Pt6AuMn (Fm-3m, No. 225)
functional: AM05
remark: not the ground state
calculated band-gap energy: 0.00 eV

LiInSe2 (R-3m, No. 166)
functional: CAM-B3LYP
calculated band-gap energy: 4.31 eV
lab value: LiInSe2 (Pna21): band gap 2.86 eV

In4Ga2As3Sb3 (P3m1), +0.5% uniaxial strain along [1-100]
functional: DFT-r2SCAN
calculated band-gap energy: 0.00 eV

Sn5S2Te3 (Cm, No. 8), under biaxial strain of -2% in the (001) plane
functional: HSE12s
calculated band-gap energy: 0.00 eV

LaAgMo2O8 (I-4, No. 82), under biaxial strain of +3% in the (001) plane
functional: DFT-HSE06
calculated band-gap energy: 4.08 eV

Gd2Si2O7 (C2/m), at 5 GPa
functional: DFT-HSE06
calculated band-gap energy: 6.39 eV

TlHGeF6 (P1, No. 1), at the lattice parameters of TlHSnF6
functional: DFT-PBEsol
calculated band-gap energy: 5.07 eV

Na2GeMoN4 (I-4, No. 82), under uniaxial strain of +0.8% in the [001] direction
functional: DFT-r2SCAN
calculated band-gap energy: 2.05 eV

TiZrW2N4 (Amm2, No. 38)
functional: AM05
calculated band-gap energy: 0.00 eV

BIBO (BiB3O6)
functional: PBE0
calculated band-gap energy: 5.99 eV
lab value: band gap 4.55 eV (single crystal)

Rb3KI4 (Cmmm), -3% biaxial strain in the (001) plane
functional: r²SCANh
calculated band-gap energy: 5.02 eV

CrLi8 (I4/mmm, No. 139)
functional: HSEsol
calculated band-gap energy: 0.00 eV